Simulation summary

Q: What does LDA give for AlNi12Si3 in #123?
A: The density of electronic states g(E) within roughly 0.4 eV on either side of the Fermi level is 0.776 states/eV per atom.

Q: What does r²SCAN+D3(BJ) give for ReMoTaSe6 in #8 (sheared by +0.75% between the [001] and [010] axes)?
A: The nearest-neighbor distance averaged over all atoms is 2.523 Å, the shortest bond length from Ta to its first coordination sphere is 2.554 Å and the longest center-to-vertex distance in the Ta coordination polyhedron is 2.576 Å.

Q: What does HSE06 give for LaCoPb6 in P4/mmm?
A: The ΔE_f is 0.11 eV atom⁻¹.

Task: estimate the PBEsol result for BiSn3Pd4Ba2 in #115.
Answer: V/N 24.3 Å³ per atom

Q: What does HSE06 give for Al3Cu2Lu in #191?
A: The density of electronic states g(E) within roughly 0.2 eV on either side of the Fermi level is 0.205 states/eV per atom.

Q: What does PBEsol+D3 give for CsNa2Bi in Fm-3m?
A: The bulk modulus is 17 GPa.

Q: What does MACE-MPA-0 (machine-learned potential) give for AuPd5 in #65?
A: The bulk modulus is 142 GPa.

Task: estimate the HSE06 result for MgZr4N5 in Immm (+3% biaxial strain in the (001) plane).
Answer: V/N 12.1 Å³ per atom

Task: estimate the r2SCAN result for MgMnTeO6 in P312 (at 2 GPa) (remark: not the ground state).
Answer: V/N 10.6 Å³ per atom

Task: estimate the SevenNet-l3i5 (machine-learned potential) result for GaRu4Ge3 in #146.
Answer: frequency of the lowest Γ-point optical mode (negative values denote imaginary frequencies) 85.62 1/cm

Q: What does PET-OMat-S (machine-learned potential) give for ScTiCu in P4/nmm?
A: The C44 is 54.37 GPa, the ν_H is 0.300, the longitudinal acoustic velocity (polycrystalline average) is 5.457 km/s, the isotropic aggregate V_S is 2.919 km/s and the elastic-constant Debye temperature T_D is 374.0 K.

Q: What does PBEsol give for YKCs2Br6 in #225 (+3.6% (001) biaxial strain, out-of-plane dimension fixed)?
A: The strain energy E_s is 10.35 meV atom⁻¹ and the average in-plane stress (σ_xx + σ_yy)/2 (tensile > 0) is 1.113 GPa.

Task: estimate the PBEsol result for InBP2 in #156.
Answer: V/N 17.7 Å³ per atom

Q: What does OFR2 give for AuFeCaSi2 in #119 (remark: not the ground state)?
A: The net magnetization is 0.38 μB/atom.

Q: What does vdW-DF2 give for Lu in P63/mmc (+0.75% uniaxial strain along [11-20])?
A: The density of electronic states g(E) within roughly 0.2 eV on either side of the Fermi level is 1.788 states/eV per atom, the average v_F is 2.831 10⁵ m/s, the strain energy E_s is 0.351 meV atom⁻¹ and the σ_uniaxial (tensile > 0) is 0.555 GPa.

Task: estimate the HSE06 result for Mg6SnAl in P4/mmm (+1% biaxial strain in the (100) plane).
Answer: density of electronic states g(E) within roughly 0.2 eV on either side of the Fermi level 0.348 states/eV per atom

Q: What does r²SCAN+D3(BJ) give for SnAg2Cl6 in #148?
A: The CBM effective mass is 0.63 m₀.

Q: What does MACE-MPA-0 (machine-learned potential) give for Sn2Ba3O7 in #65?
A: The frequency of the lowest Γ-point optical mode (negative values denote imaginary frequencies) is 31.58 1/cm.

Task: estimate the HSE06 result for MgYAsO in #129 (remark: doubtful).
Answer: CBM effective mass 0.99 m₀

Q: What does r2SCAN give for Hf3VO8 in P-4m2?
A: The ΔE_f is -3.48 eV atom⁻¹.

Q: What does MACE-MPA-0 (machine-learned potential) give for AlLa3Mg2O8 in #38 (remark: without LO-TO splitting)?
A: The highest-frequency Γ mode without LO–TO splitting is 702 1/cm.

Q: What does MACE-MPA-0 (machine-learned potential) give for Gd3Si7 in Cmmm?
A: The frequency of the lowest Γ-point optical mode (negative values denote imaginary frequencies) is -168.5 1/cm.

Task: estimate the r2SCAN result for MoPb3O6 in #12 (ε_biax = -1% in the (001) plane).
Answer: V/N 15.4 Å³ per atom

When Mo3S4 (R-3) is measured, the volume is 18.99 Å³/atom (diffraction).
Task: estimate the BEEF-vdW result for Chevrel-phase Mo3S4.
Answer: V/N 19.6 Å³ per atom

Q: What does PBEsol give for CuNiCo2O4 in P2/m?
A: The V/N is 9.5 Å³ per atom.

Task: estimate the PBEsol+DMFT result for Pd5Co in #155 (-3% (0001) biaxial strain, out-of-plane dimension fixed).
Answer: largest long-lived d-shell local moment in the paramagnetic state 1.869 μ_B and instantaneous d-shell moment (maximum over sites) 2.017 μ_B

Q: What does r2SCAN give for Sc4LiZnGa2 in P4/mmm?
A: The ΔE_f is -0.50 eV atom⁻¹.

Q: What does WC give for Cd5Ag in #123 (remark: doubtful)?
A: The density of electronic states g(E) within roughly 0.2 eV on either side of the Fermi level is 0.387 states/eV per atom.

Q: What does r2SCAN give for Sn4AgPt3Ba2 in #115?
A: The length of lattice vector a is 4.796 Å, the c is 10.74 Å, the crystal density is 9.695 g/cm^3 and the nearest-neighbor distance averaged over all atoms is 2.898 Å.

Q: What does PBEsol give for RuBi2 in Pnnm?
A: The isotropic aggregate V_S is 2.209 km/s and the elastic-constant Debye temperature T_D is 255.4 K.

Q: What does PBEsol give for NiHfSi3 in #10?
A: The density of electronic states g(E) within roughly 0.2 eV on either side of the Fermi level is 0.185 states/eV per atom.

Q: What does GAM give for ZrNiO3 in #148 (at the lattice parameters of NiTiO3)?
A: The largest atomic spin magnetic moment is 1.512 μ_B.